Simulation summary

[DFT-PBEsol] B1 CdS: longitudinal wave velocity of the polycrystalline aggregate = 4.716 km/s, S-wave velocity of the polycrystalline material = 2.501 km/s, θD from elastic constants = 307.9 K [measured: CdS (hexagonal, point group 6mm, P63mc): longitudinal speed of sound 4500 m/s (single crystal, extensional mode), transverse speed of sound 1800 m/s (single crystal, shear mode); CdS (wurtzite, P63mc): Debye temperature 219 K (0 K)]
[DFT (LDA)] Cs2Sn2Cl3Br3 (Cm): formation energy from the elements = -1.53 eV/atom
[CHGNet 0.3.0 (machine-learned potential)] baddeleyite-type TaNO, -2.4% uniaxial strain parallel to [001]: lowest ω_opt(Γ) (< 0 if imaginary) = 97.54 1/cm
[PBE0@PBE] cubic vacancy-ordered double perovskite Rb2TeI6: theoretical band gap Eg = 2.52 eV [measured: Rb2TeI6 (P4/mnc): optical gap 1.46 eV (300 K, diffuse reflectance)]
[DFT-PBEsol] SiC (R-3m), -1.6% uniaxial strain parallel to [11-20] (remark: doubtful: the gap is so narrow that the bands may be crossed or inverted): theoretical band gap Eg = 0.13 eV [measured: unstrained SiC (6H): band gap 3.0 eV (indirect, approximate)]
[DFT-PBE] Fe8CuNi3 (P-3m1): net magnetization = 1.81 μB/atom
[GW (G0W0 from LDA)] MoSTe (P-3m1): theoretical direct gap Eg,dir = 1.683 eV
[DFT-PBEsol] Mo3Cr3Pb2 (R32): cell volume per atom = 15.5 Å^3/atom
[SevenNet-0 (machine-learned potential)] YScAl2N4 (P2/m), under biaxial strain of -0.5% in the (001) plane (remark: without LO-TO splitting): highest Γ-point phonon frequency = 730 1/cm
[DFT-r2SCAN] filled skutterudite CeRu4P12, at a pressure of 4 GPa: cell volume per atom = 15.1 Å^3/atom
[DFT-r2SCAN] WMoO6 (P2_1) (remark: doubtful): directionally averaged hole effective mass (harmonic mean) = 1.650 m0
[PET-OMAD-S+D3(BJ) (machine-learned potential)] ZrSiTe (P4/nmm), [110] axis strained by -3%, remaining dimensions unchanged: lowest ω_opt(Γ) (< 0 if imaginary) = 101.5 1/cm
[PBE+D3(BJ)] Mg2SbI (R3m): cell volume per atom = 34.9 Å^3/atom
[DFT-PBEsol] MoTe2, 2D slab, +1.6% in-plane uniaxial strain perpendicular to the shortest lattice vector: VBM depth below vacuum = 4.96 eV
[DFT-r2SCAN] TiSiO4 (I4_1md) (remark: doubtful: it includes the strain energy of another functional's geometry): formation energy from the elements = -2.96 eV/atom
[WC] Al2PAs (R3m): cell volume per atom = 22.0 Å^3/atom
[GLLB-SC] WS2 (P63/mmc), +3% biaxial strain in the (0001) plane: theoretical band gap Eg = 0.96 eV [measured: unstrained WS2 (P63/mmc): band gap 1.4 eV (bulk, indirect)]
[DFT-PBE] SrCaZrTiO6 (P4_2/m): formation energy from the elements = -3.19 eV/atom
[DFT-PBEsol] ZrMoN2 (P-6m2), +1.5% biaxial strain in the (0001) plane: density of states N(E) averaged over approximately EF ± 0.2 eV = 0.266 states/eV per atom, average Fermi velocity = 2.316 10⁵ m/s, strain energy Es = 8.391 meV/atom, direction-averaged in-plane stress σip (positive for tension) = 8.548 GPa
[DFT-r2SCAN] SnCdSe2, 2D slab, uniaxial strain εxx = +0.75%, x ∥ shortest lattice vector: lateral strain ε_lat (in-plane) = -0.086 %
[DFT-PBEsol] KSn2AsF2 (P-6m2), at a pressure of 2 GPa: cell volume per atom = 20.9 Å^3/atom
[DFT-PBEsol] Si3CSn2 (P3m1): density of states N(E) averaged over approximately EF ± 0.2 eV = 0.152 states/eV per atom
[DFT-r2SCAN] GeC (P3m1): formation energy from the elements = 0.31 eV/atom
[CHGNet 0.3.0+D3(BJ) (machine-learned potential)] arsenolite (As2O3) (Fd-3m): cell volume per atom = 15.7 Å^3/atom [measured: volume 16.97 Å³/atom (295 K, diffraction)]